Simulation summary

NaGe2 in P-3m1 by PET-OMAD-S (machine-learned potential) (remark: without LO-TO splitting) => highest optical phonon frequency at Γ 244 cm^-1
cubic BaZrO3, biaxial ε∥ = -1.2%, (110) plane by DFT-PBE (remark: without LO-TO splitting) => highest optical phonon frequency at Γ 504 cm^-1 [measured: unstrained BaZrO3 (cubic perovskite, Pm-3m): highest zone-centre phonon 520 cm⁻¹ (ceramic, IR spectroscopy)]
CaMgAsI in Pmm2, +3% biaxial strain in the (001) plane, other dimensions held by PET-OMat-S+D3(BJ) (machine-learned potential) (remark: without LO-TO splitting) => highest optical phonon frequency at Γ 314 cm^-1
orthorhombic SiS2 by PET-OMAD-S+D3(BJ) (machine-learned potential) (remark: without LO-TO splitting) => highest optical phonon frequency at Γ 615 cm^-1 [measured: highest zone-centre phonon 630 cm⁻¹ (bulk chain structure of edge-sharing tetrahedra, Raman)]
rhombohedral In5Sn in R32 by DFT-PBEsol (remark: without LO-TO splitting) => highest optical phonon frequency at Γ 118 cm^-1
2H-CuAlO2 in P63/mmc, at 15 GPa by DFT-PBEsol (remark: without LO-TO splitting) => highest optical phonon frequency at Γ 901 cm^-1 [measured: CuAlO2 (delafossite, R-3m) at ambient pressure: highest zone-centre phonon 767 cm⁻¹ (powder, Raman spectroscopy)]
NbSe2, sheet, biaxial strain ε∥ = +1% by PET-OMat-S (machine-learned potential) (remark: without LO-TO splitting) => highest optical phonon frequency at Γ 273 cm^-1
hexagonal CrPtAs in P-62m by SevenNet-0 (machine-learned potential) (remark: without LO-TO splitting) => highest optical phonon frequency at Γ 229 cm^-1